First-principles data

When BaLu2O4 [Pnma] is calculated with r²SCAN, the atomic volume is 14.9 Å³/atom. Measurements on ScAuSn (F-43m) find a volume of 22.04 Å³/atom (diffraction). When half-Heusler ScAuSn [F-43m] (compare: mixture) is calculated with LDA, the volume in the local-density approximation is 21.43 Å³/atom and the energy of formation ΔEf (DFT-LDA) is -0.860 eV/atom. When Ga2Bi5O12 [C2/m] is calculated with r²SCAN, the atomic volume is 13.5 Å³/atom. When Al2CoMn(110) surface [P4/mmm] is calculated with r²SCAN, the work function Φ is 4.72 eV. When PbEr2C [P6_3/mmc] is calculated with r²SCAN (remark: 4f moments left out), the magnetization M is 0.00 μB per atom. We ran r2SCAN+rVV10 on sulvanite-type Cu3TaS4 [P-43m] and found that its atomic volume is 20.2 Å³/atom. We ran RPBE on MnB4(101) surface [Pnnm] (remark: on (101), next to B and Mn) and found that its activation barrier Ea for dissociating gaseous N2 on the surface, calculated with the RPBE functional is 1.83 eV and its DFT-RPBE transition state energy for dissociative chemisorption of N2 is 1.827 eV. When PtMgSr(112) surface [Pnma] is calculated with r²SCAN, the work function Φ is 3.10 eV. We ran r²SCAN on CoSc3Ge2 [Pnma] and found that its modulus of elasticity in shear is 52 GPa and its Young's modulus E is 130 GPa. We ran r2SCAN+rVV10 on Ga3Cu2Y [C2/m] and found that its D_calc is 7.19 g/cc, its E_hull (compound itself excluded from the hull) is 36 meV per atom, its atomisation energy per atom is 4.07 eV/atom and its density of states at the Fermi energy is 0.26 per eV per atom. We ran r²SCAN on Pd7Ca3B2(0001) surface [R-3m] and found that its surface energy per unit area is 1.20 J m-2. When CrBrCl2 [C2/m] is calculated with r2SCAN+rVV10, the interlayer sliding barrier is 1.61 meV Å⁻² and the sliding energy barrier (higher value if there are two interlayer gaps) is 1.61 meV Å⁻². When ZrSnO4 [Cmmm] is calculated with r²SCAN, the high-frequency dielectric constant is 4.32, the frequency of the softest optical mode at the Brillouin-zone center is 124 cm-1 and the highest zone-centre phonon wavenumber with the longitudinal-optical (LO) correction is 765 cm-1. When Zr23MnN12 [Pmm2] is calculated with r²SCAN, the magnetization M is 0.00 μB per atom. We ran r²SCAN on Ti5C4O [R-3m] and found that its magnetization M is 0.00 μB per atom. When GaFeMn4(001) surface [C2/m] is calculated with r²SCAN, the work function Φ is 4.22 eV. When Nb3C2(01-15) surface [R-3m] is calculated with r²SCAN, the work function Φ is 4.06 eV. When Li12Fe4SbO32H4P7 [P1] is calculated with r2SCAN+U, the D_calc is 3.28 g/cc and the E_hull (compound itself excluded from the hull) is 69 meV per atom. We ran derived from a search for surface states (r2SCAN) on Bi3SbO7 [P-1] and found that its surface-to-bulk band gap ratio (semilocal DFT) is 99 %. As measured, TaCuN2 (R-3m) has a volume of 12.38 Å³/atom (293 K, diffraction). When delafossite TaCuN2 is calculated with r2SCAN+rVV10, the atomic volume is 12.3 Å³/atom. When XeTe2O2F10 [P2_1/c] is calculated with r2SCAN+rVV10, the modulus of elasticity in shear is 7 GPa and the Young's modulus E is 19 GPa. When SnCs2F6 [P-3m1] is calculated with the study of doping limits (r2SCAN, against HSE06's band edges), the n-type doping limit (E_CBM − EF) is 0.72 eV, the p-type pinning energy relative to the VBM is 0.64 eV and the min(n-type doping limit below CBM, p-type doping limit above VBM) is 0.64 eV. We ran r²SCAN on ferberite (FeWO4) [P2/c] and found that its magnetization is 0.00 T and its E(lowest non-FM order) − E(FM) is -18 meV per magnetic atom. When ScSbS3 [Pnma] is calculated with HSE06 with spin-orbit coupling, the difference between the direct and fundamental band gaps (HSE06+SOC) is 0.07 eV and the SOC-induced band gap narrowing (HSE06) is 0.04 eV.